compound; space group; system; theory; result; expt.
layered perovskite potassium tetrafluoromanganate(II); -; +1% biaxial strain in the (001) plane; HSE; magnetic moment 0.0 μ_B/atom; -
NbMoSe₄; -; isolated sheet, +0.75% biaxial strain in its plane; revPBE; electronic density of states near the Fermi level (within about 0.2 eV) 0.599 states/eV per atom; -
PtPdNi₂Ge₄; Pm; -1% biaxial strain in the (001) plane; r²SCAN; "E_strained − E_unstrained 2.302 meV/atom; avg. in-plane stress (+ = tension) -2.365 GPa"; -
Sn2Zn2S3Se; P3m1; -; GGA-PBEsol; V/N 26 Å3/atom; -
Ga2Al3P2As3; Cm; -; HSE06@PBE; theoretical direct gap E_g,dir 2.528 eV; -
w-boron nitride; P6₃mc; -1% uniaxial strain along [1-100]; GGA-PBEsol; V/N 6 Å3/atom; unstrained BN (F-43m): volume = 5.91 Å³/atom (diffraction)
HfZrW2Cr2; Imm2; -0.8% uniaxial strain along [010]; GGA-PBE; theoretical band-gap energy 0.0 eV; -
K₂PtF₄; Fmmm; -; PET-OMat-S (machine-learned potential); Debye temperature Θ_D from the average sound velocity 167.5 K; -